| compound | symmetry | case | theory | result | experiment |
|---|---|---|---|---|---|
| RbAuCl4 | C2/c | - | GGA-PBE | lattice constant a 12.720 Å; lattice constant b 6.059 Å; lattice constant c 10.436 Å; cell angle β 102.00 degrees | b = 5.902 Å (crystal structure determination, on the paper's own axes) |
| rock-salt PbS | - | - | HSEsol | theoretical band gap 0.60 eV | band gap = 0.41 eV (direct) |
| HgCr2S4 | Fd-3m, cubic | - | GGA-PBE | spin moment of Cr 2.71 μB | ordered moment = 2.71 μB (for Cr, 4.2 K) |
| α-Sc | - | - | rev-vdW-DF2 | isotropic shear modulus 33.6 GPa; isotropic Young's modulus 84.1 GPa; isotropic Poisson's ratio 0.253; elastic constant C11 105 GPa; elastic constant C12 38.6 GPa; elastic constant C13 29.7 GPa | shear modulus = 29.1 GPa (hexagonal), Young's modulus = 75.2 GPa (298 K), Poisson's ratio = 0.279 (polycrystal, 295 K), C11 = 99.3 GPa (single crystal), C12 = 39.7 GPa (hcp, 300 K), C13 = 29.4 GPa (295 K, measured values compiled by Hearmon) |
| rock-salt NbN | - | - | GGA-PBEsol | lattice constant a 4.380 Å | a = 4.388 Å (fcc) |
| scheelite-type ZrGeO4 | - | - | GGA-PBEsol | theoretical band gap 3.92 eV | - |
| NdB6 | Pm-3m, cubic | - | r²SCAN+D3 | formation energy -0.55 eV per atom | formation enthalpy = -327 kJ/mol (at 298 K) |
| ZrW2O8 | P213, cubic | structure relaxed at the r²SCAN level | HSE | theoretical least direct gap 5.27 eV | band gap = 4.0 eV |
| NaLuS2 | R-3m, rhombohedral | - | RPBE | volume 23.0 Å³ per atom | volume = 21.69 Å³/atom (300 K, diffraction) |
| Cs2Hg3I8 | Cm, monoclinic | - | rev-vdW-DF2 | formation energy -0.69 eV per atom | - |
| rock-salt SrSe | - | lattice parameters and atomic positions from r2SCAN+rVV10 | CAM-B3LYP | theoretical band gap 5.86 eV | optical gap = 3.73 eV (NaCl type, 300 K, absorption edge) |
| BaZnP2O7 | P-1, triclinic | - | GGA-PBE | static dielectric constant 10.1 | - |
| Tl3VS4 | I-43m, cubic | - | HSE | theoretical least direct gap 2.91 eV | optical gap = 1.8 eV (optical transmittance edge) |
| Hg2SO4 | P2/c, monoclinic | - | HSEsol | theoretical band gap 3.24 eV | - |
| BiSbTeSe2 | R3m, rhombohedral | - | r²SCAN, corrected for spin-orbit coupling | formation energy -0.26 eV per atom | - |
| CsPbI2Br | Pnma | - | optB86b-vdW | theoretical band gap 1.87 eV | - |